Q: What does HSE06+D3(BJ) give for VZrPt2S8 (No. 156) (at 1 gigapascals)?
A: The calculated VBM–CBM gap is 0.00 eV.

Task: estimate the PBEsol+D3 result for zinc-blende MgSe (F-43m) (+3.38% shear strain between [001] and [110]).
Answer: calculated VBM–CBM gap 2.59 eV
In the lab, unstrained MgSe (zinc blende, F-43m) shows a band gap of 4.05 eV (300 K).

Q: What does HISS give for LiNb13O33 (No. 12) (sheared by +1.5% between the [100] and [010] axes) (remark: doubtful: the cells may differ in a second way, such as a distortion that only some of them made, so their differences needn't come from the stated change)?
A: The calculated VBM–CBM gap is 3.98 eV.

Q: What does DD-PBE0 give for Ba4SbTe2Cl (No. 139)?
A: The calculated VBM–CBM gap is 1.34 eV.

Q: What does DFT-HSE06 give for D022 TaAl3?
A: The calculated VBM–CBM gap is 0.00 eV.
In the lab, it shows a band gap of 0 eV (metallic, no gap).

Task: estimate the B3PW91 result for Ga4Al4Se7S (No. 156) (at 4.5 gigapascals).
Answer: calculated VBM–CBM gap 1.82 eV

Task: estimate the DFT-HSE06 result for Pt2Al3 (No. 164) (-1% uniaxial strain parallel to [11-20]).
Answer: calculated VBM–CBM gap 0.00 eV

Task: estimate the OFR2 result for KAgCl3 (No. 167) (biaxial ε_∥ = -1.6%, (0001) plane).
Answer: calculated VBM–CBM gap 0.00 eV

Q: What does sX-LDA give for ScHfNO2 (No. 24) (biaxial ε_∥ = +2%, (001) plane)?
A: The calculated VBM–CBM gap is 3.10 eV.

Task: estimate the DFT-PBEsol result for BiCsSe2 (No. 166) (using the SmCsSe2 cell parameters).
Answer: calculated VBM–CBM gap 0.93 eV

Q: What does DFT (LDA) give for Zr2Pt2Se5Te3 (No. 6) (+0.8% uniaxial strain parallel to [100])?
A: The calculated VBM–CBM gap is 0.00 eV.

Q: What does evGW0@r²SCAN give for orthorhombic perovskite CdTiO3 (No. 62) (+1.6% uniaxial strain parallel to [001])?
A: The calculated VBM–CBM gap is 3.87 eV.
As measured, unstrained CdTiO3 (Pnma) has a band gap of 2.8 eV (powder, diffuse reflectance).